Calculated properties

When Zr2S2SeTe [Cm] is calculated with r2SCAN+rVV10, the mean atomic volume is 25.9 Å^3/atom.
We ran DFT (r2SCAN) on Cr2Ti2C3 [R-3m] (remark: doubtful: a missing or small moment may come from starting with too little spin, or none) and found that its mean atomic volume is 10.2 Å^3/atom.
We ran DFT (r2SCAN) on IrIn3O [R-3c] and found that its mean atomic volume is 17.7 Å^3/atom.
We ran hybrid DFT (HSE06) on CuPN2 [I-42d] (+2.4% biaxial strain in the (001) plane) and found that its mean atomic volume is 9.8 Å^3/atom.
When Ag7Al [Pmmm] is calculated with vdW-DF3-opt2, the mean atomic volume is 17.0 Å^3/atom.
When InScN2 [Cm] is calculated with DFT (r2SCAN), the mean atomic volume is 12.1 Å^3/atom.
We ran DFT-LDA on Rh2NpSi2 [I4/mmm] and found that its mean atomic volume is 15.6 Å^3/atom.
We ran DFT (r2SCAN) on cubic perovskite FeBaO3 (-1.2% uniaxial strain along [001]) and found that its mean atomic volume is 12.2 Å^3/atom. Experimentally, unstrained FeBaO3 (R3m) has a volume of 13.08 Å³/atom (293 K, diffraction).